Task: estimate the PET-MAD-S 1.6 (machine-learned potential) result for Mo3Ti4 (Cm) (at 10 GPa).
Answer: volume 15.4 Å³/atom

Task: estimate the DFT-r2SCAN result for Mn3NbTi2 (P4/mmm) (-1.5% uniaxial strain along [001]).
Answer: lattice constant a 3.009 Å, lattice constant c 8.828 Å, density 7.342 g/cm³, mean distance to the nearest neighbour 2.582 Å, shortest distance from Nb to its first shell of neighbours 2.595 Å and longest distance from Nb to its first shell of neighbours 2.595 Å

Task: estimate the DD-r2SCANH result for alpha-TeO2 (P41212) (+1% uniaxial strain along [001]).
Answer: theoretical smallest direct gap 4.817 eV
As measured, unstrained TeO2 (alpha-TeO2 (paratellurite), P41212) has a smallest direct gap of 3.79 eV (powder, diffuse reflectance spectroscopy).

Q: What does revTPSS give for CrAgLiO4 (I-4) (+3.6% uniaxial strain along [001], other dimensions held)?
A: The energy relative to the unstrained cell is 2.866 meV/atom and the uniaxial stress, positive in tension is 1.958 GPa.

Q: What does optB88-vdW give for GaBN2 (R3m)?
A: The elastic constant C13 is 100.0 GPa, the elastic constant C33 is 611.9 GPa, the elastic constant C44 is 126.8 GPa, the Poisson's ratio (Hill average) is 0.266, the Vickers hardness (empirical estimate) is 18.83 GPa and the longitudinal speed of sound in a polycrystal is 8.793 km/s.

Task: estimate the r2SCAN+rVV10 result for SiGe3N4O2 (P1) (+4.5% biaxial strain in the (001) plane, other dimensions held).
Answer: mean electron mass 0.32 m_e

Q: What does PBEsol+DMFT give for Ca2VO3 (Immm)?
A: The largest lasting moment of a d shell in the paramagnet is 2.928 μB and the largest instantaneous moment of a d shell is 3.000 μB.

Q: What does DD-r2SCANH give for strontium metaniobate (SrNb2O6) (P-31m) (-2.4% biaxial strain in the (0001) plane)?
A: The theoretical smallest direct gap is 6.379 eV.
Experiment gives unstrained SrNb2O6 (P21/c) a band gap of 4.18 eV (powder, UV-vis diffuse reflectance absorption edge).

Q: What does DFT-PBEsol give for MoCs2I6 (P-3m1)?
A: The bulk modulus is 12 GPa.

Task: estimate the MACE-MPA-0 (machine-learned potential) result for ZnCd5S3Te3 (Cm) (remark: without LO-TO splitting).
Answer: top optical phonon 254 cm-1

Q: What does DFT-PBEsol give for Al3In2PAs4 (Imm2) (+2% biaxial strain in the (001) plane)?
A: The energy relative to the unstrained cell is 5.523 meV/atom and the mean in-plane stress, positive in tension is 1.792 GPa.

Task: estimate the DFT-PBEsol result for MnCaAs (P4/nmm) (at 4.5 GPa).
Answer: transverse speed of sound in a polycrystal 3.208 km/s and elastic Debye temperature 409.8 K

Q: What does PET-OMat-S (machine-learned potential) give for Sc4Sb3Se (Pmm2)?
A: The volume is 25.0 Å³/atom.

Q: What does DFT (LDA) give for krypton (Kr) (Fm-3m) (+3% biaxial strain in the (111) plane, other dimensions held)?
A: The mean electron mass is 0.53 m_e.
Measurements on unstrained Kr (solid, Fm-3m) find an electron mass of 0.5 m_e (from Wannier series of methyl iodide impurity, impurity absorption spectra).

Q: What does DFT (LDA) give for GeSiC (P-3m1) (-1.2% biaxial strain in the (0001) plane)?
A: The density of states within about 0.2 eV of the Fermi level is 0.173 states/eV per atom.

Q: What does DFT-PBEsol give for CdZrO3 (R-3)?
A: The energy of formation is -2.51 eV/atom.

Task: estimate the MACE-MPA-0 (machine-learned potential) result for CuAgPS4 (I-4).
Answer: energy of formation -0.20 eV/atom

Task: estimate the DFT-r2SCAN result for BAlPSb (P-4m2).
Answer: density of states within about 0.4 eV of the Fermi level 0.116 states/eV per atom

Task: estimate the N12 result for ZrNbPd12Sb2 (I4/mmm) (+1.6% uniaxial strain along [100]).
Answer: density of states within about 0.4 eV of the Fermi level 0.513 states/eV per atom

Q: What does MACE-MPA-0 (machine-learned potential) give for Al2Co5Fe (I4/mmm)?
A: The lowest optical phonon at the zone centre (negative if imaginary) is 142.0 cm⁻¹.

Task: estimate the rVV10 result for Nb2FeS6 (Cm) (Cm order with 56% unlike pairs).
Answer: net moment 0.06 μB/atom

Task: estimate the DFT-PBEsol result for Sc3O (P6_3/mcm).
Answer: lattice constant a 5.578 Å, lattice constant c 5.253 Å, density 3.539 g/cm³ and mean distance to the nearest neighbour 2.205 Å

Q: What does DFT-PBEsol give for Al2Ag5 (I4/mmm)?
A: The bulk modulus is 117 GPa.

Task: estimate the BEEF-vdW result for La2CdZnSb2O2 (P-4m2) (remark: without LO-TO splitting).
Answer: top optical phonon 355 cm-1